Computed values

Calculations on SrMg₂Ga₂N₄ in #8 with r²SCANh, of the electrons alone, at long wavelengths yield a n_max − n_min of 0.039 and an index of refraction of 2.277.
With phonons at Γ and the response to a field (r²SCAN), we obtain for Cu₂HgSiTe₃S in #8 a static dielectric constant ε_s (AMSET input) of 17.1 and an effective polar-optical-phonon (POP) energy of 11 meV.
Calculations on Fe₅Ga₂Si in #123 with r²SCAN yield a density of 7.64 g/cm3, an energy above the convex hull of competing phases of 135 meV/atom, an atomization energy per atom of 4.24 eV atom⁻¹ and a D(E_F) of 0.68 per eV per atom.
With AMSET without the carriers' screening of phonons (r²SCAN's bands fitted to HSE06's, with spin-orbit coupling), we obtain for Cu₂O (dicopper oxide) in #224 a μ_n at 600 K from AMSET of 53 cm²/(V s), an AMSET thermopower at n = 10¹⁹ cm⁻³ and T = 600 K of -365 uV/K, an AMSET-calculated n-type mobility at 600 K along the axis with the second-highest mobility of 53 cm²/(V s), a Fröhlich scattering rate for electrons in the pristine material at 600 K of 24.5 per ps, a Fröhlich scattering fraction for electrons in the impurity-free crystal at 600 K of 64 % and an n-type electrical conductivity from AMSET at a carrier density of 10¹⁹ cm⁻³ and T = 600 K of 52 S/cm.
With GGA-PBEsol, we obtain for the (151) surface of Ta₅V in #65 a surface energy σ of 2.76 J m⁻².
With AMSET without the carriers' screening of phonons (r²SCAN's bands fitted to HSE06's, with spin-orbit coupling), we obtain for Ag₂MgSiTe₄ in #121 a Fröhlich scattering fraction for electrons in the impurity-free crystal at 600 K of 90 %, an AMSET peak σS² along the most favourable axis divided by σS² along the least favourable axis at equal n-type doping and 600 K of 2.7, an n-type PF_max at 600 K (AMSET, best axis) of 10.9 μW/(cm K²), an n-type electrical conductivity from AMSET at a carrier density of 10¹⁹ cm⁻³ and T = 600 K of 120 S/cm and a μ_n from AMSET at 600 K and 10¹⁹ electrons/cm³ of 75 cm²/(V s).
Calculations on the (010) surface of HfPS in #71 with r²SCAN yield a workfunction of 5.15 eV.
With r²SCAN, we obtain for the (310) surface of Mn₄Fe₂Ga₃ in #12 a surface energy σ of 1.48 J m⁻².
Calculations on SiTe (silicon monotelluride) in #36 with a photodiode's simulation (drift-diffusion, with HSE06's gap and carriers and r²SCAN+rVV10's spectrum) yield a photodiode cut-off frequency of 4.82 GHz, an efficiency-bandwidth product of 2.32 GHz, a saturation current density J_sat of 823.4 A/cm² and a photodiode quantum efficiency (QE) at 980 nm of 48 %.
With derived from HSE06, and from the Bethe-Salpeter equation (on r²SCAN's bands, from G0W0's gap), with any spin-orbit correction, we obtain for rhombohedral zinc orthogermanate a lowest bright exciton energy (incl. any SOC shift) of 4.57 eV.
Calculations on YAlS3 in Ama2 with r²SCAN (remark: without LO-TO splitting) yield a highest-frequency Γ mode without LO–TO splitting of 478 cm-1.
With HSE, we obtain for MgHg₂O₃ in #36 a calculated E_gap of 0.86 eV.
With r²SCAN+DMFT at 600 K, paramagnetic, with an assumed rate for phonons, we obtain for SnV₂O₆ in #162 an electrical resistivity at 600 K from dynamical mean-field theory of 366 μΩ cm.
Calculations on pyrochlore Mn₂In₂O₇ with HSE yield a calculated E_g^dir of 3.13 eV.
Calculations on Ca₂Pd₃Au in #166 with r²SCAN yield a bulk modulus B_0 of 103 GPa.
With r²SCAN, we obtain for the (001) surface of CaLaSn₂ in #38 a surface energy σ of 0.56 J m⁻².
With GGA-PBEsol, we obtain for the (001) surface of CaNi2Ge2 in I4/mmm (no spin) a workfunction of 2.51 eV.
Calculations on the (112) surface of scheelite-type lead(II) tungstate with r²SCAN yield a surface energy σ of 0.39 J m⁻².
Calculations on GaSnO₃ in #162 with PBEsol, with HSE06's band energies yield a share of electron resistivity from LA and TA phonon scattering (nearest 5%) of 5 %, an electron transport lifetime τ_tr of 32 fs, an electron mobility along the highest-mobility axis (full matrix elements) of 210 cm²/(V s), a thermopower magnitude at an electron density of 10¹⁸ cm⁻³ from the same model of 280 uV/K, an electron density-of-states effective mass (HSE06) of 0.27 mₑ and a basal-plane electron mobility (tetragonal, trigonal or hexagonal crystal) of 210 cm²/(V s).
With r²SCAN, we obtain for CaRuO₄ in #2 a mean free path above which phonons carry half of the heat at 300 K (Boltzmann transport, r²SCAN) of 12.4 nm and a four-phonon scattering rate of heat-carrying phonons normalized to their total rate at 300 K (Boltzmann equation, r2SCAN functional) of 6.0 %.
Calculations on Li2TiSiO5 in P4/nmm with PBEsol, harmonic yield a lowest zone-centre optic phonon wavenumber calculated with PBEsol (negative when imaginary) of -36 cm-1, a highest Γ-point phonon frequency without LO-TO splitting (PBEsol) of 984 cm-1, a lowest phonon frequency at cell-doubling q-points (PBEsol, negative if imaginary) of -91 cm-1, a PBEsol minimum phonon frequency ω_min (negative if imaginary, otherwise set to 0) of -91 cm-1 and an upper edge of the PBEsol phonon spectrum of 1027 cm-1.
Calculations on Ba₂NbN₃ in #15 with TASK yield a calculated E_g,dir^TASK − E_g,fund^TASK of 0.02 eV.
With GGA-PBEsol, we obtain for the (001) surface of CeOs₂Si₂ in #139 a workfunction of 2.59 eV.
Calculations on BaLu₂Te₄ in #62 with r²SCAN yield a static dielectric constant κ of 15.2.
Calculations on K₂CuTaSe₄ in #70 with r²SCAN yield a shear modulus of 9 GPa and an E-modulus of 24 GPa.
With r²SCAN, we obtain for HfZr₂Bi₃ in #63 a volume of 25.1 Å³/atom.
Calculations on ordered Mg₀.₇₅Zn₀.₂₅O in #139 with HSE yield a calculated E_gap of 4.47 eV.
With GGA-PBEsol, we obtain for Hf3Si2 in P4/mbm a ρ_ph(300 K) along the most conductive axis of 25.60 μΩ cm, a ratio of the largest to the smallest principal resistivity of 1.37, a ρ_ph(77 K) from Ziman's resistivity formula of 4.81 μΩ cm, a phonon-limited temperature coefficient of resistivity α (300 K) of 0.373 % per K, a Drude relaxation time at 300 K of 11.0 fs and a DFT-PBEsol intraband plasma frequency of 3.77 eV.
With Boltzmann equation in r²SCAN, with O's mass set to 128, we obtain for LaSnO in #129 (temperature: 300, mass of: O, mass: 128.0) a r²SCAN BTE mode-averaged phonon linewidth normalized by frequency at 300 K with mass substitution on one element of 4.05 %, a wave-like tunneling fraction of the lattice thermal conductivity at 300 K from the Boltzmann transport equation in r2SCAN with the mass of one element altered of 3.75 %, a r2SCAN BTE 4ph share of heat-carrying phonon scattering at T = 300 K with mass substitution on one element of 14.7 % and a phonon mean free path at 50% cumulative lattice thermal conductivity at 300 K (BTE, r2SCAN, one element's mass changed) of 8.6 nm.
With r²SCAN+rVV10, we obtain for SrYGa₃O₇ in #35 a volume of 13.6 Å³/atom.
With DD-RSH-CAM with spin-orbit coupling, we obtain for ScNbO₄ (scandium orthoniobate) in #12 a calculated E_gap of 6.19 eV. In experiments on ScNbO4 (P2/c), the optical gap is 4.8 eV (from a fit with excitons, not a Tauc plot, at room temperature, by diffuse reflectance, on a powder).
Calculations on the (311) surface of Ni₂GeO₄ (nickel orthogermanate) in #227 with r²SCAN+U yield a surface energy σ of 1.84 J m⁻².